HfLaNO₂ (Pmma, No. 51), on the lattice of LaTiNO2 / r2SCAN / CBM effective mass: 0.50 m_0
Cd₃Se₂Te (P3m1, No. 156), +1% biaxial strain in the (0001) plane / PBEsol / energy difference ΔE with respect to the unstrained lattice: 1.470 meV atom⁻¹ / mean biaxial stress (tension positive): 0.780 GPa
CdTeMoO₆, 2D form / BLYP / valence band maximum below the vacuum level: 7.88 eV
YSc2In3N6 (C2) / LDA / hole conductivity effective mass (directional harmonic mean): 0.728 m_0
Mo₅Nb₂Ti (Cm, No. 8) / SCAN (remark: doubtful: it includes the strain energy of another functional's geometry) / formation energy from the elements: -0.11 eV per atom
GeSb₂Te₄ (GST124) (R3m, No. 160) / r2SCAN+rVV10 / mass per unit volume: 6.302 g/cm³ / nearest-neighbor distance averaged over all atoms: 2.966 Å / unit-cell edge length a: 4.244 Å / c-axis lattice parameter: 41.88 Å / min. NN distance for Ge: 2.820 Å [measured: GeSb2Te4 (stable, layered, R-3m): density = 6.467 g/cm³ (calculated from lattice parameters)]
TiFeCu₂Se₄ (I4̄2m, No. 121) / AM05 (remark: doubtful: it includes the strain energy of another functional's geometry) / formation energy from the elements: -0.36 eV per atom
Bi₂MnTe₄, 2D form / HSE06 / max. atomic spin moment ms: 4.434 μB
AgNiRu (Fmm2, No. 42) / PBEsol / DOS near EF (about ±0.2 eV): 1.545 states/eV per atom / Fermi velocity averaged over the Fermi surface: 2.435 10⁵ m/s / electron spin polarization in an energy window around EF: -19.10 % / max. atomic spin moment ms: 0.548 μB
AlCl₃ (aluminium chloride), 2D form, +3% biaxial strain in its plane / PW91 / calculated smallest direct gap: 5.381 eV
SnZnAu₂O₄ (P3̄m1, No. 164) / MACE-MPA-0 (machine-learned potential) / formation energy from the elements: -0.87 eV per atom
InTiN₂ (C2/m, No. 12) / MACE-MPA-0 (machine-learned potential) / mean atomic volume: 11.4 Å³/atom
B₅P₃As₂ (R3m, No. 160), +3% biaxial strain in the (0001) plane / r2SCAN / hole conductivity effective mass (directional harmonic mean): 0.253 m_0 / energy difference ΔE with respect to the unstrained lattice: 26.95 meV atom⁻¹ / mean biaxial stress (tension positive): 11.14 GPa
MoWSe₄ (Pmma, No. 51), +1% biaxial strain in the (001) plane / r2SCAN+D3(BJ) / mean atomic volume: 20.9 Å³/atom
GaN (gallium(III) nitride) (P6̄m2, No. 187) / rev-vdW-DF2 / formation energy from the elements: -0.23 eV per atom [measured: GaN (P63mc): formation enthalpy = -0.81 eV/atom (298 K, thermochemical tables)]
Sb2Te3 (R-3m) / r2SCAN+rVV10 / calculated band gap Eg: 0.28 eV [measured: band gap = 0.3 eV (tetradymite, 298 K)]